Calculated properties

Pt2Ge2TeSe [P21, no. 4], (4,4) superlattice
functional: PET-MAD-S 1.6 (machine-learned potential)
volume per atom: 19.7 Å3/atom

VPdIr2Pt2 [C2/m], 1 + 1 superlattice
functional: MACE-MPA-0 (machine-learned potential)
volume per atom: 14.7 Å3/atom

hcp elemental silver [P63/mmc, no. 194]
functional: r²SCAN-L
volume per atom: 17.7 Å3/atom
experiment: volume = 17.81 Å³/atom (diffraction)

cubic zinc(II) selenide
functional: HSE06
volume per atom: 23.2 Å3/atom
experiment: volume = 22.55 Å³/atom (diffraction)

ZrTiTa2Co2 [Cmme], 2 + 2 superlattice
functional: MACE-MPA-0 (machine-learned potential)
volume per atom: 15.9 Å3/atom

niobium diarsenide (NbAs2) [C2/m, no. 12]
functional: PET-MAD-S 1.6 (machine-learned potential)
volume per atom: 18.4 Å3/atom
experiment: volume = 18.01 Å³/atom (295 K, diffraction)

post-perovskite calcium tin oxide
functional: SevenNet-0+D3(BJ) (machine-learned potential)
volume per atom: 12.3 Å3/atom
experiment: CaSnO3 (Pm-3m): volume = 10.97 Å³/atom (diffraction)

Ti2Ni [I4/mmm, no. 139]
functional: PET-OMat-S (machine-learned potential)
volume per atom: 14.6 Å3/atom
experiment: Ti2Ni (Fd-3m): volume = 14.94 Å³/atom (diffraction)

KAuAl2O4 [P-6m2, no. 187], (1,1) superlattice
functional: r2SCAN
volume per atom: 11.0 Å3/atom

PtAuAl [Cmmm, no. 65], (1,1) superlattice
functional: optPBE-vdW
volume per atom: 16.1 Å3/atom

ScInTeSe [Pm, no. 6], (1,1) superlattice
functional: PBEsol
volume per atom: 25.1 Å3/atom

MnFeCo6Ga4 [Cmmm], 1 + 1 superlattice
functional: PBEsol
volume per atom: 11.5 Å3/atom